Simulation summary

* Ba2TeO5 [C2/c, No. 15]: r²SCANh calculated E_gap 4.3 eV
* GaHf6N3 [P21/m, No. 11]: HSE calculated E_gap 0.0 eV
* stannic sulfide (SnS2) [Fd-3m, No. 227]: HSE calculated E_gap 2.1 eV [experimental value: SnS2 (2H, P-3m1): band gap 2.2 eV (indirect)]
* (001) Ti2NbGa surface [Cmcm, No. 63]: r²SCAN specific surface energy 2.2 J/m^2
* Li2Mo3S4 [P1, No. 1]: DD-r²SCANH with spin-orbit coupling excess of the smallest direct bandgap over the fundamental bandgap at the DD-r2SCANH level 0.15 eV
* La4Ti3O12 [R-3]: HSE formation energy -3.5 eV/atom
* LaMg3Ag2 [P6/mmm, No. 191]: r²SCAN formation energy -0.2 eV/atom
* Ba3Fe10SnO20 [C2/m]: r²SCAN+U incompressibility 102 GPa
* CuIn2AsTe2 [I-4m2, No. 119]: r²SCAN+rVV10 lowest E_f (antisite pair) 0.54 eV
* (110) zinc blende gallium monophosphide surface [F-43m, No. 216]: the study of adsorption in HSE06 (starting from r²SCAN's structures) ΔE_ads(CO) at the HSE06 level -0.27 eV
* TaZn7Ge8As12P4 [P1, No. 1]: HSE calculated E_gap 0.0 eV
* CuAl5 [P4/mmm, No. 123]: r²SCAN, from the Fermi surface mean plasma frequency 9.73 eV
* TiNiP [Pnma, No. 62], N_i center: r²SCAN binding energy of a single interstitial N atom -1.51 eV, relaxation volume of one N interstitial 9.4 Å³, change in total magnetization of the cell upon insertion of one N atom 0.00 μ_B
* ZrZn2Ga [P4/mmm, No. 123]: r²SCAN formation energy -0.5 eV/atom
* (110) CaIn3 surface [Pm-3m, No. 221]: r²SCAN+rVV10 WF 3.8 eV
* SrCaPb [Pnma], (100) surface, against: Si: r²SCAN+rVV10 (remark: about 0.8 eV more on a face of like energy) semilocal ionisation potential IP = E_vac − EV 2.35 eV, electron affinity at the semilocal level 1.83 eV
* Ba2Si3O8 [P21]: r²SCAN formation energy -3.2 eV/atom [experimental value: Ba2Si3O8 (P21/c): formation enthalpy -965.4 kcal/mol (298 K)]
* K2Ta4O11 [R-3c]: r²SCAN modulus of elasticity in shear 52 GPa, Young's modulus 142 GPa
* K2HgO2 [I4/mmm, No. 139]: HSE calculated E_gap 3.4 eV
* LuNiRu [Imma], (103) surface, no spin: r²SCAN WF 3.7 eV
* CdInSbTe [Pmn21, No. 31]: r²SCAN+rVV10 modulus of elasticity in shear 17 GPa, Young's modulus 46 GPa
* Li2ZnSiO4 [Pmn21], (120) surface: r²SCAN specific surface energy 0.8 J/m^2
* Bi2AsS2 [P-1, No. 2]: rev-vdW-DF2 ρ 6.60 g/cm³, E_compound − E_competing phases 192 meV atom⁻¹
* HfZr3C2 [P-3m1, No. 164], non-spin-polarized: r²SCAN ρ 7.66 g/cm³, E_coh 7.15 eV/atom
* V9O17 [P-1]: r²SCAN+U ρ 4.65 g/cm³, E_compound − E_competing phases 2 meV atom⁻¹
* InSiSe3 [R-3, No. 148]: HSE06 with spin-orbit coupling Eg,dir − Eg (HSE06+SOC) 0.25 eV, Eg(HSE06) − Eg(HSE06+SOC) 0.01 eV
* (01-15) Y2Au2Zn15 surface [R-3m, No. 166]: r²SCAN specific surface energy 1.2 J/m^2
* Tm2Te5 [Cmcm, No. 63]: r²SCAN+D4 (remark: 4f moments left out) total magnetic moment per atom 0.0 μB/atom
* scandium monophosphide (ScP) [P63/mmc, No. 194]: r²SCAN formation energy -1.6 eV/atom [experimental value: ScP (Fm-3m): formation enthalpy -343 kJ/mol (298 K, Knudsen effusion at 1767-2209 K)]
* Ba4Pd3 [C2/m], (001) surface: the study of adsorption in HSE06+D4 (starting from r²SCAN's structures) hydrogen adsorption energy E_ads at the HSE06-D4 level -0.85 eV
* CuAu-ordered GaAlAs2: r²SCAN lowest E_f (antisite pair) -0.01 eV
* (24-1) Sc4N surface [C2/c, No. 15]: the study of a molecule's splitting in DFT (r²SCAN, on a path from the gas that only a learned potential relaxed) (remark: on (24−1)) r2SCAN activation energy for H2 dissociation from the gas phase 0 eV